Simulation summary

Within HSE06@PBE, vacancy-ordered double perovskite rubidium hexachlorotellurate(IV) is found to have a theoretical smallest direct gap of 3.648 eV.
Within AM05, the (10-10) surface of Zr2BC [R-3m] (4.8 Å film) is found to have a surface energy of 2.77 J/m2.
Experimentally, BiTeCl (P63mc) has a band gap of 0.77 eV (an absorption edge that doping may raise slightly, at 5 K, by infrared transmission, on thin flakes). A sheet of BiTeCl [P63mc] (3 layers) was studied in HSE06@PBE (remark: doubtful: the step to a band edge, which was taken from another method's bands, may not hold here), where its theoretical smallest direct gap equals 1.055 eV.
Within PBEsol, FeCrAs [P4/nmm, tetragonal] (remark: doubtful) is found to have a net magnetic moment of 0.32 μB/atom.
Within PBE, neutral tin on the germanium site (site 2 of 4) in SnGe4 [C2/m, monoclinic] (30-atom host supercell) is found to have a density of states within about 0.4 eV of the Fermi level of 0.059 states/eV per atom.
The (001) surface of Co [Fm-3m] (8.8 Å film) was studied in vdW-DF-cx, where its density of states within about 0.2 eV of the Fermi level equals 1.202 states/eV per atom, its spin polarisation near the Fermi level equals -74.24 % and its largest spin moment on one atom equals 1.817 μB.
A neutral vacancy on the lithium sublattice (site 2 of 2) in NbTaLi2O6 [R3, rhombohedral] (40-atom supercell, referenced to the pure elements) was studied in MACE-MPA-0+D3(BJ) (machine-learned potential), where its formation energy equals 4.44 eV.
The (1 1 0) facet of CsCl-type RuSc (9.1 Å thin film) was studied in PBE, where its surface energy equals 1.86 J/m2.
Within HSEsol, Ti3Sr2BaO9 [P-3m1, trigonal] is found to have a theoretical widest gap near the Fermi level of 3.132 eV and a theoretical gap between filled and empty levels of 3.132 eV.
Within PBEsol, P substituting for Te (site 2 of 4) in a sheet of WMoTe4 (4.17% P) is found to have a height between the outermost atoms of 4.222 Å, a mean distance from the doped site to its 3 nearest neighbours of 2.435 Å and a change in area per atom of -1.143 %.
The (11-20) facet of ZnMg3O4 [R-3m, rhombohedral] (4.5 Å thin film) was studied in PBEsol, where its ionization energy equals 4.32 eV.
Within PBE+D3(BJ), substitutional aluminum on the tin site in SnPbI4 [R-3m, rhombohedral] (1 out of 4) (remark: doubtful: the moment doesn't fit the electron count, so bands are partly filled on this k-mesh) is found to have a net spin moment of the cell of 0.858 μB and a largest spin moment on one atom of 0.189 μB.